First-principles data

GGA-PBEsol predicts that ordered SrYCuSe0.5S0.5Te2 (Amm2) has an onset of strong absorption (10 per μm) of 2.127 eV, a reflectance at 589 nm of 35.68 %, a refractive index at 589 nm of 3.914, an extinction coefficient at 589 nm of 0.442, a refractive index at 193 nm of 1.774 and an extinction coefficient at 193 nm of 2.268. In the lab, Ba2BiTaO6 (R-3) shows a band gap of 3.2 eV (film, 40 nm, optical absorption). TASK predicts that rhombohedral Ba2BiTaO6 has a theoretical widest gap near the Fermi level of 3.549 eV and a theoretical gap between filled and empty levels of 3.549 eV. GGA-PBEsol gives FeCo2PtNi4 (Pmmm) a density of states within about 0.4 eV of the Fermi level of 1.122 states/eV per atom, a spin polarisation near the Fermi level of -54.75 % and a largest spin moment on one atom of 2.716 μB. N12 predicts that the (100) surface plane of LaInOSe2 (P4/nmm) (8.2 Å film) (remark: doubtful: it includes the strain energy of another functional's geometry) has a surface energy of 0.3 J/m². SevenNet-0 (machine-learned potential) predicts that Fe2CuAl2Ga (I4/mmm) has an elastic Debye temperature of 324.2 K. HSEsol predicts that the (100) surface of K2NiF4-type Ca2SiO4 (I4/mmm) (7.1 Å film) has a theoretical smallest direct gap of 4.634 eV. MACE-MPA-0 (machine-learned potential) gives Ag7Cu2 (P-1) a volume of 17 Å³ per atom. HISS gives the (010) surface plane of SrYAgSTe2 (Cmcm) (21.4 Å film) an ionization potential of 4.1 eV. HSE predicts that the (010) surface plane of BaSr2RhO5 (Immm) (8.9 Å film) (remark: doubtful: it includes the strain energy of another functional's geometry) has a surface energy of 1.3 J/m². r²SCAN gives the (110) surface plane of ZrV4Ru5 (P4/mmm) (4.2 Å film) a mean distance to the nearest neighbour of 2.446 Å, a distance between the film's outermost nuclei of 2.460 Å and a shortest distance between two atoms of 2.367 Å. r²SCAN predicts that the (010) surface plane of TiMo3 (Cmmm) (6.7 Å film) has a surface energy of 2.8 J/m². PBE0-1/3 gives Na substituting for Ba (site 2 of 2) in Ba2ZnO3 (C2/c) (1 in 8) a net spin moment of the cell of 1 μB and a largest spin moment on one atom of 0.186 μB. GGA-PBEsol gives the (110) surface plane of IrNiCuAl (F-43m) (4.1 Å film) a surface energy of 2.2 J/m². r²SCAN+rVV10 predicts that Y substituting for La in La2FeSnO6 (R-3) (1 in 6) (remark: not the ground state; doubtful: it includes the strain energy of another functional's geometry) has a substitution energy of 0.3 eV. GGA-PBEsol predicts that the (101) surface plane of LaRu2P2 (I4/mmm) (7.5 Å film) has a density of states within about 0.2 eV of the Fermi level of 0.790 states/eV per atom. LDA gives Ta4SnC2As (P-6m2) a density of states within about 0.4 eV of the Fermi level of 0.392 states/eV per atom.